How well do first-principles methods describe Th6Mn23-type Zr6Fe23?

Volume
- calculated, DFT-r2SCAN: 13.98 Å³/atom
- expt.: 13.77 Å³/atom (diffraction)